At the DFT-LDA level, CuAlS2 (space group P63/mmc) shows an ε(0) of 10. In the lab, CuAlS2 (I-42d) shows a static permittivity of 7.